| Crystal | Symmetry | measured | Functional | Average volume per atom [Å³ per atom] |
|---|---|---|---|---|
| cubic PdAu7 | Fm-3m, cubic | - | DFT (r2SCAN) | 17.2 |
| orthorhombic Ba3ZnO4 | Pnma, orthorhombic | - | hybrid DFT (HSE06) | 17.9 |
| triclinic Bi4O7 | P-1, triclinic | volume 15.47 Å³/atom (diffraction) | r²SCAN+rVV10 | 15.4 |
| monoclinic CuMnGaSe3 | Cc, monoclinic | - | DFT (r2SCAN) | 22.8 |
| rhombohedral ordered Mg0.75Cd0.25Rh | R-3m, rhombohedral | - | DFT (r2SCAN) | 15.2 |
| tetragonal barium peroxide | - | volume 16.33 Å³/atom (diffraction) | r²SCAN+rVV10 | 16.3 |
| Pd4AuB | C2/c | - | DFT (r2SCAN) | 14.3 |
| orthorhombic MgZn2S3 | Cmc2_1, orthorhombic | - | HSEsol | 20.3 |
| rhombohedral MgNiGe2O6 | R3, rhombohedral | - | hybrid DFT (HSE06) | 9.6 |
| ferroelectric orthorhombic zirconium dioxide | - | volume 11.28 Å³/atom (diffraction) | DFT (r2SCAN) | 11.4 |
| orthorhombic HfCrB4 | Cmmm, orthorhombic | - | DFT (r2SCAN) | 8.9 |
| orthorhombic Ti3B3N | Cmcm, orthorhombic | - | DFT (r2SCAN) | 9.4 |
| orthorhombic Ag2GeTeS2 | Imm2, orthorhombic | - | DFT (r2SCAN) | 25.3 |
| orthorhombic Rh5Sn | Cmmm, orthorhombic | - | DFT (r2SCAN) | 14.7 |
| LaTb4S6 | Cmcm | - | DFT (r2SCAN) | 23.0 |
| triclinic BaAs8 | P-1, triclinic | - | DFT (r2SCAN) | 26.9 |